ordered Sn₀.₁₂₅Si₀.₈₇₅C (R3m, no. 160) was studied in PBE, where its unit-cell edge length a equals 3.157 angstrom, its c-axis length equals 62.22 angstrom, its density ρ equals 3.817 g cm⁻³ and its mean nearest-neighbour distance equals 1.904 angstrom.
GeO₄Te (Cmmm, no. 65) was studied in PBEsol, where its unit-cell edge length a equals 6.761 angstrom, its cell parameter along the b axis equals 6.812 angstrom, its c-axis length equals 3.105 angstrom, its density ρ equals 6.136 g cm⁻³ and its mean nearest-neighbour distance equals 1.959 angstrom.
ordered In₀.₇₅Ga₀.₂₅Sb (P-43m, no. 215) was studied in LDA, where its unit-cell edge length a equals 6.362 angstrom, its density ρ equals 5.811 g cm⁻³ and its mean nearest-neighbour distance equals 2.706 angstrom.
Pb2SSe (R-3m) was studied in PBE, where its unit-cell edge length a equals 4.321 angstrom, its c-axis length equals 21.17 angstrom, its density ρ equals 7.646 g cm⁻³ and its mean nearest-neighbour distance equals 3.037 angstrom.
V3Se4 (C2/m) (+2% biaxial strain in the (001) plane) was studied in PBEsol, where its unit-cell edge length a equals 13.34 angstrom, its cell parameter along the b axis equals 3.408 angstrom, its c-axis length equals 6.063 angstrom, its density ρ equals 6.293 g cm⁻³, its mean nearest-neighbour distance equals 2.477 angstrom and its min. V–1NN distance equals 2.423 angstrom. When V3Se4 (C2/m) is measured, a = 13.247, b = 3.463, c = 6.204 Å (single crystal, single-crystal structure refinement, on the paper's own axes).
Y166 (P6/mmm, no. 191) (-1.2% uniaxial strain along [0001]) was studied in PBE, where its unit-cell edge length a equals 5.463 angstrom, its c-axis length equals 8.883 angstrom, its density ρ equals 8.180 g cm⁻³, its mean nearest-neighbour distance equals 2.755 angstrom, its min. Mn–1NN distance equals 2.712 angstrom and its distance from Mn to its farthest first-shell neighbor equals 2.836 angstrom. When unstrained YMn6Sn6 (P6/mmm) is measured, a = 5.536, c = 9.015 Å (X-ray diffraction).
Within PBE, YbSi (Cmcm) (+3% biaxial strain in the (100) plane) is found to have a unit-cell edge length a of 4.420 angstrom, a cell parameter along the b axis of 10.98 angstrom, a c-axis length of 3.993 angstrom, a density ρ of 6.892 g cm⁻³, a mean nearest-neighbour distance of 2.783 angstrom and a min. Yb–1NN distance of 3.079 angstrom. Experiment gives YbSi (Cmcm) a = 4.19, c = 3.77 Å (on the paper's own axes). Experiment gives unstrained YbSi (Cmcm) a density of 8.169 g/cm³ (X-ray).
Within PBEsol, stannite Cu2MnSnS4 (I-42m) (+3% biaxial strain in the (110) plane) is found to have a unit-cell edge length a of 5.432 angstrom, a c-axis length of 11.01 angstrom, a density ρ of 4.395 g cm⁻³, a mean nearest-neighbour distance of 2.330 angstrom, a min. S–1NN distance of 2.296 angstrom and a distance from S to its farthest first-shell neighbor of 2.483 angstrom. As measured, unstrained Cu2MnSnS4 (tetragonal, I-42m) has a = 5.52 Å and a density of 4.343 g/cm³ (X-ray density).
Within PBEsol, Hf6C5 (C2/m) is found to have a unit-cell edge length a of 5.659 angstrom, a cell parameter along the b axis of 9.782 angstrom, a c-axis length of 5.663 angstrom, a density ρ of 12.71 g cm⁻³, a mean nearest-neighbour distance of 2.237 angstrom and an angle between the a and c axes of the conventional cell of 109.5 degrees.
Within PBEsol, GaN₄Sc₂Y (Cm, no. 8) (at 4 GPa) is found to have a unit-cell edge length a of 10.41 angstrom, a cell parameter along the b axis of 3.163 angstrom, a c-axis length of 5.621 angstrom, a density ρ of 5.524 g cm⁻³, a mean nearest-neighbour distance of 2.154 angstrom and a min. Sc–1NN distance of 2.125 angstrom.
Within PBEsol, PdPt5Ge3 (Amm2) (at 4 GPa) is found to have a unit-cell edge length a of 3.502 angstrom, a cell parameter along the b axis of 11.51 angstrom, a c-axis length of 6.645 angstrom, a density ρ of 16.12 g cm⁻³, a mean nearest-neighbour distance of 2.489 angstrom and a min. Ge–1NN distance of 2.431 angstrom.
AsGa₃PSb (P3m1, no. 156) (+0.75% biaxial strain in the (0001) plane) was studied in PBEsol, where its unit-cell edge length a equals 4.088 angstrom, its c-axis length equals 9.931 angstrom, its density ρ equals 5.047 g cm⁻³, its mean nearest-neighbour distance equals 2.439 angstrom, its min. Ga–1NN distance equals 2.363 angstrom and its distance from Ga to its farthest first-shell neighbor equals 2.644 angstrom.
rosiaite (lead metaantimonate) (+0.5% biaxial strain in the (11-20) plane) was studied in PBE, where its unit-cell edge length a equals 5.383 angstrom, its c-axis length equals 5.495 angstrom, its density ρ equals 6.613 g cm⁻³, its mean nearest-neighbour distance equals 2.083 angstrom, its min. Sb–1NN distance equals 2.016 angstrom and its distance from Sb to its farthest first-shell neighbor equals 2.021 angstrom. When unstrained PbSb2O6 (PbSb2O6 type, P-31m) is measured, a = 5.3, c = 5.37 Å.
Within PBEsol, CaSc₂Sn₂ (P4mm, no. 99) (at 8 GPa) is found to have a unit-cell edge length a of 4.404 angstrom, a c-axis length of 7.085 angstrom, a density ρ of 4.439 g cm⁻³, a mean nearest-neighbour distance of 2.809 angstrom, a min. Sn–1NN distance of 2.765 angstrom and a distance from Sn to its farthest first-shell neighbor of 2.921 angstrom.
Within PBEsol, GaAl2PAs2 (P3m1) (+1% biaxial strain in the (0001) plane) is found to have a unit-cell edge length a of 4.001 angstrom, a c-axis length of 9.657 angstrom, a density ρ of 3.777 g cm⁻³, a mean nearest-neighbour distance of 2.418 angstrom, a min. P–1NN distance of 2.366 angstrom and a distance from P to its farthest first-shell neighbor of 2.419 angstrom.
B₁₈BaGd₂ (P4/mmm, no. 123) was studied in PBE+U, where its unit-cell edge length a equals 4.157 angstrom and its c-axis length equals 12.48 angstrom.
Within PBEsol, Ba₂O₉SrTi₃ (Amm2, no. 38) is found to have a unit-cell edge length a of 3.936 angstrom, a cell parameter along the b axis of 5.618 angstrom, a c-axis length of 16.88 angstrom, a density ρ of 5.782 g cm⁻³, a mean nearest-neighbour distance of 2.064 angstrom and a min. Sr–1NN distance of 2.638 angstrom.
Within PBEsol, RuNi3Ge3Si (Pm) (+2.4% biaxial strain in the (001) plane) is found to have a unit-cell edge length a of 5.674 angstrom, a cell parameter along the b axis of 3.217 angstrom, a c-axis length of 5.925 angstrom, a density ρ of 8.031 g cm⁻³, a mean nearest-neighbour distance of 2.360 angstrom and a min. Ni–1NN distance of 2.287 angstrom.
zinc fluoride (P3₁21, no. 152) was studied in PBEsol (remark: doubtful), where its unit-cell edge length a equals 5.007 angstrom and its c-axis length equals 6.022 angstrom.
Hf₂PtSi₄V (Pm, no. 6) (-1% uniaxial strain along [100]) was studied in r2SCAN, where its unit-cell edge length a equals 5.030 angstrom, its cell parameter along the b axis equals 3.622 angstrom, its c-axis length equals 6.993 angstrom, its density ρ equals 9.332 g cm⁻³, its mean nearest-neighbour distance equals 2.475 angstrom and its min. V–1NN distance equals 2.523 angstrom.
Br₂I₂PbSn (Pm, no. 6) (+2.4% biaxial strain in the (001) plane) was studied in rev-vdW-DF2, where its unit-cell edge length a equals 7.874 angstrom, its cell parameter along the b axis equals 4.554 angstrom, its c-axis length equals 32.64 angstrom, its density ρ equals 5.245 g cm⁻³, its mean nearest-neighbour distance equals 3.087 angstrom and its min. Sn–1NN distance equals 2.935 angstrom.
Within PBEsol, Dy₂IrNi (Fm-3m, no. 225) is found to have a unit-cell edge length a of 6.674 angstrom, a density ρ of 12.87 g cm⁻³ and a mean nearest-neighbour distance of 2.890 angstrom.
Within r2SCAN, rhombohedral bismuth ferrite is found to have a unit-cell edge length a of 5.574 angstrom, a c-axis length of 13.84 angstrom, a density ρ of 8.368 g cm⁻³ and a mean nearest-neighbour distance of 2.015 angstrom. Experimentally, it has a = 5.58, c = 13.872 Å (295 K, diffraction) and a density of 8.31 g/cm³ (polycrystal, pycnometer).
Within PBEsol, ScTaP2 (P-6m2) (P-6m2 order with 30% unlike pairs) is found to have a unit-cell edge length a of 3.529 angstrom, a c-axis length of 12.39 angstrom, a density ρ of 7.150 g cm⁻³ and a mean nearest-neighbour distance of 2.532 angstrom.